{"compound": "Hf2Ir", "space_group": "P4/mmm", "method": "MACE-MPA-0 (machine-learned potential)", "volume [Å³/atom]": 19.0}
{"compound": "ordered MgHf0.5Ti0.5N2", "space_group": "P2/m", "method": "N12", "volume [Å³/atom]": 10.2}
{"compound": "rhombohedral BaTiO3", "system": "at p = 4 GPa", "method": "vdW-DF-cx", "volume [Å³/atom]": 12.5, "experiment": "BaTiO3 (R3m) at ambient pressure: volume 12.83 Å³/atom (diffraction)"}
{"compound": "rock-salt CdS", "space_group": "Fm-3m", "system": "+0.5% biaxial strain in the (110) plane", "method": "MACE-MPA-0 (machine-learned potential)", "volume [Å³/atom]": 21.0, "experiment": "unstrained CdS (F-43m): volume 24.81 Å³/atom (diffraction)"}
{"compound": "ordered CuGa0.5Al0.5O2", "space_group": "Pnnm", "method": "DFT (r2SCAN)", "volume [Å³/atom]": 10.4}
{"compound": "TiTaNb2", "space_group": "F-43m", "method": "HISS+SOC", "volume [Å³/atom]": 17.8}
{"compound": "MgZrAuAg", "space_group": "F-43m", "method": "TM", "volume [Å³/atom]": 18.5}
{"compound": "rhombohedral BiFeO3", "space_group": "R3c", "method": "DFT (r2SCAN)", "volume [Å³/atom]": 12.4, "experiment": "volume 12.36 Å³/atom (296 K, diffraction)"}
{"compound": "B3Al2As4Sb", "space_group": "R3m", "method": "TM", "volume [Å³/atom]": 17.9}
{"compound": "Sc3In2Ga", "space_group": "P4/mmm", "method": "DFT-PBEsol", "volume [Å³/atom]": 20.4}
{"compound": "Zn6S3Se2Te", "space_group": "P3m1", "system": "-0.75% biaxial strain in the (0001) plane", "method": "hybrid DFT (HSE06)", "volume [Å³/atom]": 22.2}
{"compound": "Ba2IrO4", "space_group": "I4/mmm", "system": "(110) in-plane biaxial strain of -0.5%", "method": "DFT-PBEsol", "volume [Å³/atom]": 14.9}
{"compound": "ordered BaZr0.5Ti0.5N2", "space_group": "P4mm", "system": "(001) in-plane biaxial strain of -1.2%", "method": "hybrid DFT (HSE06)", "volume [Å³/atom]": 16.8}
{"compound": "NSe2O", "space_group": "P-1", "system": "at p = 0.5 GPa", "method": "r²SCAN+D3(BJ)", "volume [Å³/atom]": 18.8}
{"compound": "Zr2VN3", "space_group": "C2/m", "method": "r²SCAN+rVV10", "volume [Å³/atom]": 11.3}
{"compound": "CaNb2O6", "space_group": "C2/m", "method": "HSEsol", "volume [Å³/atom]": 13.4, "experiment": "CaNb2O6 (Pbcn): volume 12.41 Å³/atom (diffraction)"}